{"formula": "rock-salt TiN", "sg": "Fm-3m", "case": "+3% biaxial strain in the (110) plane, other dimensions held", "xc": "PET-OMAD-S (machine-learned potential)", "lowest optical phonon at the zone centre (negative if imaginary) [cm⁻¹]": 450.4}
{"formula": "ScInSi2O7", "sg": "C2", "case": "shear strain of +2.25% between the [010] and [001] directions", "xc": "PBEsol", "calculated smallest direct gap [eV]": 3.584}
{"formula": "2H-tungsten(IV) selenide", "case": "(0001)-plane biaxial strain: -0.5%", "expt.": "unstrained WSe2 (P63/mmc): smallest direct gap = 1.69 eV (0 K, reflectance of the A exciton)", "xc": "GLLB-SC", "calculated smallest direct gap [eV]": 1.987}
{"formula": "Sc2O2Se", "sg": "I4/mmm", "xc": "GW (G0W0@PBE)", "calculated band gap [eV]": 2.34}
{"formula": "Ru4Ge3Si", "sg": "R3", "case": "-2% biaxial strain in the (0001) plane", "xc": "r2SCAN", "remark": "doubtful: the k-points may have missed a band edge, or a crossing of bands", "calculated band gap [eV]": 0.18}
{"formula": "Pt2GeSi", "sg": "Pmn21", "xc": "PBE", "longest distance from Si to its first shell of neighbours [Å]": 2.637}
{"formula": "ordered Ge1.5Si1.5N4", "sg": "P-6", "case": "(0001)-plane biaxial strain: -2.25%", "xc": "PBEsol", "lattice constant a [Å]": 7.686, "lattice constant c [Å]": 3.039, "density [g/cm³]": 4.423, "mean distance to the nearest neighbour [Å]": 1.753, "shortest distance from Ge to its first shell of neighbours [Å]": 1.817, "longest distance from Ge to its first shell of neighbours [Å]": 1.846}
{"formula": "SnSiO4", "sg": "Pmn21", "xc": "HSE06@PBE", "calculated smallest direct gap [eV]": 3.539}